| formula | space group | method | remark | ΔH_f [eV atom⁻¹] | experiment |
|---|---|---|---|---|---|
| celestine (SrSO4) | Pnma | r²SCAN+D4 | - | -2.5 | formation enthalpy = -1453.1 kJ/mol (298 K) |
| La3Se4 | I-43d, no. 220 | revPBE+D3 | - | -2.1 | formation enthalpy = -1340 kJ/mol (298 K) |
| FeO (iron(II) oxide) | Fm-3m, no. 225 | PBE | - | -0.9 | formation enthalpy = -272 kJ/mol (wüstite, 298.15 K, actual composition about Fe0.95O) |
| SrHI3O9 | P21/c | PBE0 | - | -0.8 | - |
| Tl2Te3 (dithallium tritelluride) | Cc, no. 9 | HSE06 | - | -0.2 | Tl2Te3 (C2/c): formation enthalpy = -90.2 kJ/mol (at 298 K, by electromotive force measurements) |
| Nb5Si3 | I4/mcm | optB88-vdW | - | -0.6 | formation enthalpy = -116 kcal/mol (298 K) |
| O'3-NaNiO2 | C2/m | r2SCAN | - | -1.4 | - |
| Ag2GeS3 | Cmc21, no. 36 | BEEF-vdW | - | -0.2 | formation enthalpy = -198 kJ/mol (298 K, EMF) |
| Cd3As2 | I41/acd | vdW-DF2 | - | -0.1 | formation enthalpy = -42 kJ/mol, or -0.0871 eV/atom (tetragonal) |
| P-phase NaNbO3 | Pbcm | HSE06+D3 | - | -2.6 | formation enthalpy = -1315.9 kJ/mol (298 K) |
| ZnS2 (zinc disulfide) | Pa-3, no. 205 | vdW-DF2 | - | -0.4 | - |
| 2H-molybdenum diselenide | - | AM05 | it relaxed far from the starting structure | -0.7 | formation enthalpy = -0.8091 eV/atom (powder, 298.15 K, fluorine-combustion calorimetry) |
| β-HfB2O5 | - | vdW-DF-cx | - | -2.9 | - |
| RbInS2 | C2/c, no. 15 | rev-vdW-DF2 | - | -1.0 | - |
| half-Heusler LiCdP | - | r²SCAN+D4 | - | -0.6 | - |
| FeB-type lanthanum monosilicide | Pnma, no. 62 | PBEsol | - | -0.8 | formation enthalpy = -130 kJ/mol (298 K) |
| Y2Fe14B | P42/mnm, no. 136 | BLYP | - | -0.1 | - |
| HgCl | I4/mmm | PBE+D3 | - | -0.6 | formation enthalpy = -264.8 kJ/mol for Hg2Cl2, or -0.6861 eV/atom (calomel, 298 K) |
| 1T-vanadium diselenide | - | AM05 | it relaxed far from the starting structure | -0.7 | - |
| sillenite-type Bi12GeO20 | - | revPBE+D3 | - | -1.3 | - |
| rhombohedral bismuth telluride | R-3m, no. 166 | PBE | - | -0.2 | formation enthalpy = -17.9 kcal/mol (298 K, EMF) |
| CaF2-type cobalt disilicide | - | PET-OMATPES (a learned potential that was trained on r²SCAN), at its own relaxed structure and not DFT's | - | -0.4 | formation enthalpy = -24.6 kcal/mol (298 K) |
| CsCuS6 | P-1, no. 2 | revPBE | it relaxed far from the starting structure | -0.3 | - |
| CaIrO3 | Cmcm | PBE0 | - | -1.8 | - |
| gadolinium aluminate perovskite | Pnma, no. 62 | optB88-vdW | - | -3.6 | formation enthalpy = -1785 kJ/mol (perovskite, 298 K) |
| Ba9SrTi10O30 | P4, no. 75 | revPBE+D3 | - | -3.1 | - |
| iodargyrite (silver iodide) | - | PBE | - | -0.3 | formation enthalpy = -61.8 kJ/mol (iodargyrite, 298 K) |
| NbMn2 Laves phase | - | HSEsol | - | 0.1 | formation enthalpy = -0.1556 eV/atom (C14 Laves, MgZn2-type, 298 K, drop isoperibolic calorimetry in Ni bath) |
| Na3VB6O13 | P212121, no. 19 | r²SCANh | - | -2.6 | - |
| Eu3In2P4 | Pnnm, no. 58 | optB86b-vdW | - | -0.9 | - |
| Cs2Cd3Te4 | Ibam, no. 72 | HSE06 | - | -0.9 | - |
| ferroelectric sodium nitrite | - | LDA | - | -1.1 | formation enthalpy = -85.9 kcal/mol (298 K) |